Calculated properties

Calculations on monoclinic Mn5Fe3Si16 (Cm) with r2SCAN yield a largest atomic magnetic moment of 1.45 μB, a magnetic polarization J of 0.00 T and an energy by which FM order is favored over the best competing order of -24 meV per magnetic atom. Calculations on tetragonal Cu2FeInSe4 (P-4m2) with r2SCAN yield a largest atomic magnetic moment of 3.46 μB, a magnetic polarization J of 0.00 T and an energy by which FM order is favored over the best competing order of -332 meV per magnetic atom. Calculations on orthorhombic AuIr3O8 (Cmmm) with r2SCAN yield a largest atomic magnetic moment of 0.24 μB, a magnetic polarization J of 0.00 T, a magnitude of the spin polarization at the Fermi level of 0.00 % and an energy by which FM order is favored over the best competing order of -12 meV per magnetic atom. Calculations on orthorhombic YTc3Si2 (Cccm) with r2SCAN+rVV10 (remark: the magnetic order is undecided) yield a largest atomic magnetic moment of 0.37 μB, a magnetic polarization J of 0.00 T, a magnitude of the spin polarization at the Fermi level of 0.00 % and an energy by which FM order is favored over the best competing order of -2 meV per magnetic atom. Calculations on cubic Ta2Co13Ni8B6 (Fm-3m) with r2SCAN yield a largest atomic magnetic moment of 2.03 μB, a magnetic polarization J of 0.75 T, a magnitude of the spin polarization at the Fermi level of 15 % and an energy by which FM order is favored over the best competing order of 30 meV per magnetic atom. With r2SCAN+U+rVV10, we obtain for orthorhombic MoOF2 (Cmcm) a largest atomic magnetic moment of 0.97 μB, a magnetic polarization J of 0.00 T and an energy by which FM order is favored over the best competing order of -88 meV per magnetic atom. With r2SCAN, we obtain for tetragonal MoO2F (P4/mmm) a largest atomic magnetic moment of 0.48 μB, a magnetic polarization J of 0.00 T, a magnitude of the spin polarization at the Fermi level of 0.00 % and an energy by which FM order is favored over the best competing order of -20 meV per magnetic atom. With r2SCAN, we obtain for orthorhombic CuNiVO4 (Cmcm) a largest atomic magnetic moment of 1.61 μB, a magnetic polarization J of 0.00 T and an energy by which FM order is favored over the best competing order of -7 meV per magnetic atom. With r2SCAN, we obtain for tetragonal LiMgMn2GeAs (P4mm) a largest atomic magnetic moment of 3.68 μB, a magnetic polarization J of 0.00 T, a magnitude of the spin polarization at the Fermi level of 0.00 % and an energy by which FM order is favored over the best competing order of -301 meV per magnetic atom. With r2SCAN+U, we obtain for monoclinic Hg2Ni3TeO8 (P2/c) a largest atomic magnetic moment of 1.68 μB, a magnetic polarization J of 0.00 T and an energy by which FM order is favored over the best competing order of -4 meV per magnetic atom. Calculations on orthorhombic BaFe2OS2 (Pmmn) with r2SCAN yield a largest atomic magnetic moment of 2.94 μB, a magnetic polarization J of 0.00 T and an energy by which FM order is favored over the best competing order of -96 meV per magnetic atom. In the lab, it shows an ordered moment of 3.17 μB (for Fe, 1.8 K, neutron powder diffraction). Calculations on Cu2ZnNiO4 (P4122) with HSEsol yield a largest atomic magnetic moment of 1.66 μB, a magnetic polarization J of 0.00 T and an energy by which FM order is favored over the best competing order of -64 meV per magnetic atom. With r2SCAN, we obtain for Fe3Ni2Pt6Sn2 (I-43m) a largest atomic magnetic moment of 3.27 μB, a magnetic polarization J of 0.69 T, a magnitude of the spin polarization at the Fermi level of 43 % and an energy by which FM order is favored over the best competing order of 116 meV per magnetic atom. Calculations on triclinic gadolinium oxide (P-1) with r2SCAN (remark: the magnetic order is undecided) yield a largest atomic magnetic moment of 6.86 μB, a magnetic polarization J of 0.19 T and an energy by which FM order is favored over the best competing order of -4 meV per magnetic atom. With r2SCAN+U, we obtain for orthorhombic CuPdO2 (Pmmm) a largest atomic magnetic moment of 0.57 μB, a magnetic polarization J of 0.00 T, a magnitude of the spin polarization at the Fermi level of 0.00 % and an energy by which FM order is favored over the best competing order of -23 meV per magnetic atom. With r2SCAN, we obtain for MnFe2Pt (P4/mmm) a largest atomic magnetic moment of 3.80 μB, a magnetic polarization J of 2.16 T, a magnitude of the spin polarization at the Fermi level of 39 % and an energy by which FM order is favored over the best competing order of 5 meV per magnetic atom. With r2SCAN, we obtain for Ca3LaSi4 (Pmm2) a largest atomic magnetic moment of 0.05 μB, a magnetic polarization J of 0.02 T and a magnitude of the spin polarization at the Fermi level of 3 %. Calculations on monoclinic ordered W0.5Mo0.5O2 (P2_1) with HSE06 yield a largest atomic magnetic moment of 0.21 μB and a magnetic polarization J of 0.00 T. Calculations on tetragonal ordered K1.8Na0.2NiO2 (I4) with r2SCAN+U yield a largest atomic magnetic moment of 1.37 μB, a magnetic polarization J of 0.00 T and an energy by which FM order is favored over the best competing order of -7 meV per magnetic atom. Calculations on Pb2NiTeO6 (C2/m) with HSE06 yield a largest atomic magnetic moment of 1.74 μB, a magnetic polarization J of 0.00 T and an energy by which FM order is favored over the best competing order of -13 meV per magnetic atom. With r2SCAN, we obtain for tetragonal Fe2CoRh (P4/mmm) a largest atomic magnetic moment of 3.28 μB, a magnetic polarization J of 2.15 T, a magnitude of the spin polarization at the Fermi level of 53 % and an energy by which FM order is favored over the best competing order of 197 meV per magnetic atom. Calculations on BeTi2O3 (P-62m) with r2SCAN+U (remark: the magnetic order is undecided) yield a largest atomic magnetic moment of 1.10 μB and a magnetic polarization J of 0.00 T. Calculations on TlPuO4 (P21/c) with r2SCAN yield a largest atomic magnetic moment of 0.98 μB, a magnetic polarization J of 0.00 T and an energy by which FM order is favored over the best competing order of -7 meV per magnetic atom. With r2SCAN, we obtain for cubic La6In2B (Fm-3m) a largest atomic magnetic moment of 0.07 μB, a magnetic polarization J of 0.06 T and a magnitude of the spin polarization at the Fermi level of 15 %.